Computed values

## ZnCr2O4 (Fd-3m)
LAK results
spin moment of Cr: 2.45 μB

## K₂Zn(CN)₄ (#227)
vdW-DF-cx results
bulk modulus: 17 GPa

## Cs₂SnP₂Se₆ (#14)
vdW-DF-cx results
lattice constant a: 10.118 Å
lattice constant b: 13.026 Å
lattice constant c: 10.777 Å
cell angle β: 94.26 degrees

## α-YAl₃
DFT-PBEsol results
energy of formation: -0.5 eV per atom
lab value: formation enthalpy -185.6 kJ/mol (Calvet calorimetry)